rhombohedral GaBPAs in R3m was studied in PET-MAD-S 1.6 (machine-learned potential) (remark: without LO-TO splitting), where its maximum zone-center phonon frequency (no LO-TO splitting) equals 664 cm-1.
Within GGA-PBEsol, NiO in R-3m is found to have an elastic stiffness coefficient c44 of 104.5 GPa, a max. atomic spin moment ms of 1.264 μB, a Poisson's ratio (Hill) of 0.345, a longitudinal sound velocity vl (polycrystalline) of 6.787 km s⁻¹, a polycrystalline transverse sound velocity of 3.301 km s⁻¹ and a Debye temperature ΘD from the average sound velocity of 536.0 K. Experiment gives NiO (R-3m) an ordered moment of 2 μB (rhombohedral, for Ni, neutron diffraction), a Poisson's ratio of 0.278 (trigonal, single crystal, 296 K, Hill average from single-crystal constants, ultrasonic pulse), a longitudinal speed of sound of 6.58 km/s (trigonal, single crystal, 296 K, Hill average from single-crystal constants, ultrasonic pulse), a transverse speed of sound of 3.651 km/s (trigonal, single crystal, 296 K, Hill average from single-crystal constants, ultrasonic pulse) and a Debye temperature of 571.8 K (trigonal, single crystal, 300 K, from elastic constants, ultrasonic pulse).
A two-dimensional structure of BiGe2SbS5 (biaxially strained in plane by +2.25%) was studied in GGA-PBEsol, where its theoretical Eg equals 0.32 eV.
Within LDA (VWN), rhombohedral NbSSe in R3m is found to have a N(E) within ~0.2 eV of EF of 0.892 states/eV per atom and a ⟨vF⟩ of 2.314 10⁵ m/s.
Within BLYP, rhombohedral ordered In0.75Ga0.25P0.75As0.25 in R3m (remark: doubtful: the gap is so narrow that the bands may be crossed or inverted) is found to have a theoretical smallest valence-to-conduction band gap at the same k-point of 0.044 eV.
cubic Cs2TlBiCl6 in Fm-3m was studied in HSE06@PBE, where its theoretical smallest valence-to-conduction band gap at the same k-point equals 2.403 eV.
Within r²SCAN, orthorhombic ordered GaP0.5Sb0.5 in Pmm2 is found to have a mean atomic volume of 24.3 A^3/atom.
willemite-II trisilicon tetranitride (+1.5% strain applied along the [111] axis) was studied in GGA-PBEsol, where its a equals 6.477 Å, its volumetric mass density equals 3.429 g/cm^3, its average distance from each atom to its closest neighbor equals 1.749 Å, its shortest bond length from N to its first coordination sphere equals 1.747 Å, its maximum distance from N to its first-shell neighbors equals 1.759 Å and its average Poisson strain equals -0.267 %. As measured, unstrained Si3N4 (phase not stated) has a density of 3.2 g/cm³.
trigonal ordered In0.25Ga0.75Se in P3m1 was studied in PBE+D3(BJ), where its theoretical Eg equals 0.55 eV.
Within DFT-LDA, trigonal vanadium(IV) selenide (VSe2) in P-3m1 (remark: not the ground state) is found to have a min. optical phonon freq. at Γ (imag. as negative) of 153.6 cm-1.
trigonal ordered W0.25Mo0.75N in P-3m1 was studied in PET-OMat-S (machine-learned potential), where its formation energy from the elements equals -0.41 eV atom⁻¹.
Within rVV10, trigonal GeBi2Sb2S7 in P3m1 is found to have a volumetric mass density of 5.272 g/cm^3, an average distance from each atom to its closest neighbor of 2.764 Å, an a of 4.008 Å, a c of 21.70 Å and an average distance from the S site to its first coordination shell of 2.844 Å.
Within r²SCAN, monoclinic YLuSi2O7 in C2/m (biaxially strained by -1% in the (100) plane) is found to have a theoretical Eg of 5.44 eV.
Within GGA-PBEsol, cubic Ba2CaTeO6 in Fm-3m (under 6 GPa) (remark: without LO-TO splitting) is found to have a maximum zone-center phonon frequency (no LO-TO splitting) of 776 cm-1. When Ba2CaTeO6 (Fm-3m) at ambient pressure is measured, the highest zone-centre phonon is 748 cm⁻¹ (powder, Raman).
Within GGA-PBE, Ni4SiGeO8 in F-43m (-3% biaxial strain in the (001) plane) is found to have a directionally averaged hole effective mass (harmonic mean) of 1.888 mₑ, a max. atomic spin moment ms of 1.557 μB, a total energy per atom referenced to zero strain of 19.42 meV atom⁻¹ and a mean in-plane stress σ∥ (positive = tensile) of -10.62 GPa.
trigonal RhCo2Ag in P3m1 was studied in GGA-PBEsol, where its mean atomic volume equals 13.0 A^3/atom.
MoOs2Al in Fm-3m was studied in MACE-MPA-0 (machine-learned potential) (remark: without LO-TO splitting), where its maximum zone-center phonon frequency (no LO-TO splitting) equals 258 cm-1.
Na3MnCPO7 in P21/m (-2% uniaxial strain along [001]) was studied in PBE+U, where its magnetic moment per atom equals 0.38 μ_B/atom.
tetragonal ordered Sc0.25Ga0.5Al0.25N in P-42m was studied in GGA-PBE, where its mean atomic volume equals 12.2 A^3/atom.
Within MACE-MPA-0 (machine-learned potential), orthorhombic ordered Cd0.375Zn0.625O in Amm2 is found to have a mean atomic volume of 13.9 A^3/atom.
GeSi7 in R3 was studied in r²SCAN, where its mean atomic volume equals 18.6 A^3/atom.
Within GGA-PBE, PdTe2 in P-3m1 is found to have a N(E) within ~0.2 eV of EF of 0.502 states/eV per atom and a ⟨vF⟩ of 6.211 10⁵ m/s.
hexagonal ordered Ge0.75Si0.25 in P6_3mc (shear strain of +4.5% between the [0001] and [1-100] directions) was studied in GGA-PBEsol, where its total energy per atom referenced to zero strain equals 6.012 meV atom⁻¹ and its shearing stress (τ) equals 1.929 GPa.
tetragonal ordered TiTa0.5Nb0.5Ru2 in P4/mmm (+2% strain applied along the [110] axis) was studied in LDA (VWN) (remark: doubtful), where its N(E) within ~0.2 eV of EF equals 0.874 states/eV per atom.